* ordered Mg0.25Zn0.75O, thin film exposing the (100) face, about 11 Å thick, with Cu for the outermost Zn: HSE06 largest spin moment on one atom 0.778 μB
* MgTe in P42/mnm, neutral Cu interstitial, 32-atom cell: r2SCAN largest shift of a host atom 0.542 Å
* VNi2Te3 in P21/m, neutral native vanadium interstitial, 24-atom cell: LDA density of states within about 0.4 eV of the Fermi level 0.736 states/eV per atom, net spin moment of the cell 0.002 μB, largest spin moment on one atom 0.002 μB
* TiIrZn2 in F-43m, (110) surface, 8.6 Å film: optB88-vdW (remark: doubtful: the cells may differ in a second way, such as a distortion that only some of them made, so their differences needn't come from the stated change) work function 4.54 eV
* gamma-MoC in P-6m2, Ta substituting for Mo, 1 in 18: PET-OMat-S (machine-learned potential) substitution energy -0.23 eV
* MgLaSi2 in I41/amd, substitutional hafnium impurity at the lanthanum site, 1 in 8: optB88-vdW density of states within about 0.4 eV of the Fermi level 0.265 states/eV per atom
* Ta4W3Ir in Pmmm, substitutional hafnium impurity at the tantalum site (next to 8 W), 12.5% Hf: PBEsol density of states within about 0.4 eV of the Fermi level 0.554 states/eV per atom
* Y6Bi2SbO6 in Fmmm: optB88-vdW density of states within about 0.4 eV of the Fermi level 0.144 states/eV per atom
* NiCN2 in Cmcm, substitutional oxygen impurity at the nitrogen site, 1 in 16: vdW-DF-C09 (remark: doubtful: it includes the strain energy of another functional's geometry) substitution energy -0.87 eV
* Mg2HfSnO6 in R3, neutral Hf-on-Sn antisite, 40-atom cell, from the pure elements: PET-OMat-S (machine-learned potential) formation energy -5.65 eV
* PrCrO4 in I41/amd: PBEsol volume 13.7 Å³ per atom; vs measured: volume 14.45 Å³/atom (diffraction)
* Ba2GaAl4Si3 in P-4m2, neutral gallium on the silicon site (4-fold site), 40-atom cell, from the pure elements: r2SCAN+SOC (remark: doubtful: it includes the strain energy of another functional's geometry) formation energy -0.48 eV
* ordered Hf0.8Zr0.2S0.8Se1.2 in Cm: HSE06+D3(BJ) computed band gap 1.27 eV
* ZrAuZn4 in P6/mmm, neutral zinc on the zirconium site, 36-atom cell, from the pure elements: SevenNet-0 (machine-learned potential) formation energy 1.19 eV
* (100)-oriented TiTaMo4 surface in Cmmm, 6.7 Å film: r2SCAN mean distance to the nearest neighbour 2.674 Å, distance between the film's outermost nuclei 4.456 Å, shortest distance between two atoms 2.619 Å
* Ti6RuFe in I4/mmm: HSE06 (remark: doubtful: it includes the strain energy of another functional's geometry) formation energy -0.17 eV per atom
* NbMo3Se4Te4 in P3m1, substitutional chromium impurity at the molybdenum site (next to 6 Se), 1 in 9: MS0 largest spin moment on one atom 2.344 μB
* (101)-oriented Y3AgZn2 surface in P4/mmm, 6.7 Å film: r2SCAN+D3(BJ)-ATM surface energy 1.56 J/m²
* (001)-oriented AgSn2Bi surface in Cmcm, 17.1 Å film: LDA work function 4.31 eV
* LiNbO2 in P63/mmc, substitutional cadmium impurity at the niobium site, 1 in 8: r2SCAN+rVV10 (remark: doubtful) computed widest gap near the Fermi level 0.935 eV
* La3Pt4Zn4 in C2/m, substitutional gallium impurity at the zinc site, 1 in 12: HSE06 density of states within about 0.4 eV of the Fermi level 0.433 states/eV per atom
* Si2AsNO in P21: HSE06 onset of strong absorption (10 per μm) 3.885 eV, reflectance at 589 nm 16.83 %, refractive index at 589 nm 2.391, extinction coefficient at 589 nm 0.000, refractive index at 193 nm 2.252, extinction coefficient at 193 nm 1.410
* (10-10)-oriented Li3SmBi2 surface in P-3m1, 8.1 Å film: PBEsol+SOC surface energy 0.85 J/m²
* (11-20)-oriented SrVZnF6 surface in P312, 10.8 Å film: PBEsol computed band gap 0.43 eV
* (010)-oriented Au5Cu surface in Amm2, 7.1 Å film: r2SCAN work function 4.92 eV
* BaPtZn3 in I4mm: SG4 density of states within about 0.2 eV of the Fermi level 0.486 states/eV per atom
* Ta6CoSn2 in P31m, neutral interstitial hydrogen, 27-atom cell: r2SCAN largest shift of a host atom 0.059 Å
* (10-10)-oriented Cu2Si surface in P-62m, 21.9 Å film: LDA computed band gap 0.00 eV
* Cs2K2ZnSb2 in R-3m, neutral Sb vacancy, 28-atom cell, from the pure elements: HSE06 (remark: doubtful: it includes the strain energy of another functional's geometry) formation energy 2.62 eV
* TiTaCo3Cu in R3m: r2SCAN density of states within about 0.4 eV of the Fermi level 1.237 states/eV per atom
* (100)-oriented Cu2GeSe3 surface in Cmc21, 17.5 Å film: MS-PBEl computed band gap 0.42 eV; vs measured: bulk Cu2GeSe3 (Imm2): band gap 0.78 eV (direct)
* Al5As3Sb2 in R3m, (11-20) surface, 8.3 Å film: HISS+SOC computed smallest direct gap 2.020 eV